Computed values

We ran PET-OMat-S (machine-learned potential) on C3GeSi4 in No. 215 and found that its bulk modulus is 155 GPa.
When an isolated sheet of 3R-GaSe (1 layer) is calculated with PBE+D3(BJ), the cleavage energy is 0.30 J/m2.
When LuPd3 in Pm-3m is calculated with DFT-PBEsol, the lattice constant a is 4.018 Å. When it is measured, a = 4.029 Å (diffraction).
When an isolated sheet of Cl2Mg in No. 51 (3 layers) is calculated with rev-vdW-DF2, the electron affinity is 3.41 eV.
When fluorite-type F2Sr (1 1 0) (10.2 Å film) is calculated with HSE06@PBE, the computed smallest direct gap is 7.471 eV.
We ran PET-OMat-S (machine-learned potential) on an isolated sheet of ordered Zr0.5Ti0.5Te0.75Se1.25 and found that its energy of mixing from ZrTiSe4 and ZrTiTe4 as such sheets is 8.030 meV/atom.
We ran DFT-PBEsol on the (100) surface of PbCdSe2 in Pmn21 (6.1 Å film) and found that its ionization energy is 4.95 eV.
We ran DFT (LDA) on gamma-CuTi-type AgTi (1 0 0) (5.7 Å film) and found that its work function is 3.97 eV.
When an isolated sheet of 2H-Te2W (3 layers) is calculated with MS2, the mean electron mass is 0.44 m_e.
We ran rigid-ion Morse (force field) on LiO2Sc (0 0 1) in No. 92 (4.9 Å film) and found that its surface energy is 1.32 J/m2.
We ran DFT-PBE on the (11-20) surface of TiCuAl3 in P3m1 (8.3 Å film) and found that its work function is 3.92 eV.
We ran HSE06@PBE on ordered In0.6Al0.4P0.6As0.4 (0 1 0) in No. 8 (4.1 Å film) and found that its ionization energy is 5.88 eV.
We ran DFT-PBE on V_N (q = 0) (site 2 of 8) in ordered SnGe0.5Si1.5N4 in No. 6 (28-atom cell, from the pure elements) and found that its defect formation energy is 3.23 eV.
We ran DFT-PBE on GaPO4 in I-4 and found that its computed widest gap near the Fermi level is 4.645 eV and its computed gap between filled and empty levels is 4.645 eV. Experiment gives GaPO4 (P3121) a band gap of 7.1 eV.
We ran Stillinger-Weber (force field) on CdZn4S4Te in R3m (remark: without LO-TO splitting) and found that its top optical phonon is 447 cm-1.
We ran DFT (LDA) on HfGa2-type Al2Ti (0 0 1) (18.1 Å film) (remark: doubtful: it includes the strain energy of another functional's geometry) and found that its surface energy is 1.84 J/m2.